Q: What does GW (G₀W₀@PBE) give for cubic LaAlO3 (Pm-3m) (-0.8% uniaxial strain along [111])?
A: The calculated smallest direct gap is 4.909 eV.
As measured, unstrained LaAlO3 (R-3c) has a band gap of 5.6 eV (single crystal, optical measurement).

Task: estimate the rev-vdW-DF2 result for GeSb2S2Te2 (#160).
Answer: calculated smallest direct gap 0.664 eV

Task: estimate the HSE06 result for alpha-quartz GeO2 (P3221).
Answer: calculated smallest direct gap 5.392 eV
When it is measured, the band gap is 6.6 eV (hexagonal, quartz type).

Q: What does r²SCAN give for half-Heusler NbFeSb (+6.75% shear, axes [001] and [110])?
A: The calculated smallest direct gap is 1.352 eV.

Task: estimate the GLLB-SC result for Ga2Al2P3As (#38) (ε_[010] = -1.2%, uniaxial).
Answer: calculated smallest direct gap 2.251 eV

Task: estimate the HSE06@PBE result for ordered Mg0.5Zn0.5O (#156) (ε_[0001] = -1%, uniaxial).
Answer: calculated smallest direct gap 3.419 eV
Experiment gives Mg0.5Zn0.5O (alloy, P63mc) a band gap of 4.5 eV (film).

Task: estimate the HSE06@PBE result for MgCd2Zn3O6 (C222) (+4.5% shear strain between [100] and [010]).
Answer: calculated smallest direct gap 1.987 eV

Task: estimate the WC result for SnSi5C6 (#156).
Answer: calculated smallest direct gap 2.381 eV

Q: What does GW (G₀W₀@PBE) give for ordered Zr0.5Ti0.5O2 (#115)?
A: The calculated smallest direct gap is 3.938 eV.
Experiment gives Zr0.5Ti0.5O2 (alloy, Pbcn) a band gap of 3.65 eV (diffuse reflectance at room temperature).

Q: What does WC give for Ba2ZrTiO6 (#25)?
A: The calculated smallest direct gap is 2.271 eV.

Task: estimate the HSE06+D3(BJ) result for B1 CaTe (pressure: 0.5 GPa).
Answer: calculated smallest direct gap 3.565 eV

Q: What does HSE06 give for ordered AlP0.5As0.5 (#156)?
A: The calculated smallest direct gap is 2.640 eV.